gamma-GaSe (space group R3m), +1.6% uniaxial strain along [1-100]; r2SCAN+D3(BJ); V/N 24.7 Å^3/atom [lab value: unstrained GaSe (P63/mmc): volume = 24.24 Å³/atom (diffraction)]
In₂B₄AsPSb₄ (space group Cm); PET-OMAD-S (machine-learned potential); V/N 20.3 Å^3/atom
hexagonal Li₃Sb (space group P6₃/mmc), +1.2% equibiaxial strain in (0001); DFT (LDA); V/N 18.8 Å^3/atom [lab value: unstrained Li3Sb (P63/mmc): volume = 19.88 Å³/atom (diffraction)]
TiNb₂NiCu₆ (space group P4mm); DFT (LDA); V/N 12.6 Å^3/atom
C₈H₆N₂O₂Te₄ (space group P-1), +1.5% equibiaxial strain in (010); rVV10; V/N 14.9 Å^3/atom
BaMn₂Ge₂ (space group I4/mmm), ferromagnetically ordered; vdW-DF2; V/N 23.3 Å^3/atom
TaCoIrAl₅ (space group P1); DFT (r2SCAN); V/N 14.4 Å^3/atom
Ti₂Ru₄Ni₂Al₃Si (space group I4mm), -1% equibiaxial strain in (001); DFT (PBEsol); V/N 12.8 Å^3/atom
IrNiSi₄ (space group R-3m); PET-OMAD-S (machine-learned potential); V/N 14.2 Å^3/atom
FeIn2SnO6 (space group R-3), spins alternating (10-10) planes; DFT (r2SCAN); V/N 12.5 Å^3/atom
TiAu₃ (space group Pm-3m); HISS; V/N 17.7 Å^3/atom
AuSnBi (space group P3m1); OFR2; V/N 25.8 Å^3/atom
Pt₃AgIn₂ (space group P4/mmm); DFT (PBEsol); V/N 16.8 Å^3/atom
Ag₂InBS₄ (space group I-4); DFT (PBEsol); V/N 19.6 Å^3/atom
MoO₃-II, -1.5% equibiaxial strain in (001); DFT (LDA); V/N 11.7 Å^3/atom [lab value: unstrained MoO3 (Pnma): volume = 12.69 Å³/atom (diffraction)]
CaPdSi (space group P2₁/c); hybrid DFT (HSE06); V/N 19.6 Å^3/atom
In3Ga2As3Sb2 (space group I-4m2), -1.6% uniaxial strain along [100]; DFT (r2SCAN); V/N 28.4 Å^3/atom
ordered HgS₀.₂₅Te₀.₇₅ (space group P-43m); SevenNet-l3i5+D3(BJ) (machine-learned potential); V/N 32.8 Å^3/atom
ZnTiO₃ (space group R32); MACE-MPA-0 (machine-learned potential); V/N 10.8 Å^3/atom
Mg₂ScAs₂ (space group P-3m1); r2SCAN+D3(BJ); V/N 20.4 Å^3/atom
CuIn3Sb2Te2 (space group P-4m2); SG4; V/N 32.0 Å^3/atom
Y₃CuO (space group P4/mbm); DFT (PBEsol); V/N 19.7 Å^3/atom
Mg₆Rh₂Pt (space group P-3m1), -1% equibiaxial strain in (0001); DFT (PBEsol); V/N 16.3 Å^3/atom
ordered Ta₀.₅Nb₀.₅C (space group P2/m), P2/m ordering; DFT (PBEsol); V/N 11.0 Å^3/atom